{"formula": "cubic perovskite barium metatitanate", "case": "-4.5% biaxial strain in the (001) plane", "xc": "PBEsol", "remark": "without LO-TO splitting", "highest zone-center phonon frequency [cm-1]": 557, "experiment": "unstrained BaTiO3 (P4mm): highest zone-centre phonon = 519 cm⁻¹ (polycrystal, Raman)"}
{"formula": "InGaAsSb", "sg": "Pmm2", "case": "-1.2% biaxial strain in the (001) plane", "xc": "PET-MAD-S 1.6 (machine-learned potential)", "remark": "without LO-TO splitting", "highest zone-center phonon frequency [cm-1]": 229}
{"formula": "gamma-titanium monoaluminide", "sg": "P4/mmm", "case": "at 6 GPa", "xc": "LDA", "density of states within about 0.2 eV of the Fermi level [states/eV per atom]": 0.891, "mean Fermi velocity [10⁵ m/s]": 3.729}
{"formula": "1T-niobium(IV) selenide", "xc": "rev-vdW-DF2", "density of states within about 0.2 eV of the Fermi level [states/eV per atom]": 0.596, "mean Fermi velocity [10⁵ m/s]": 4.685}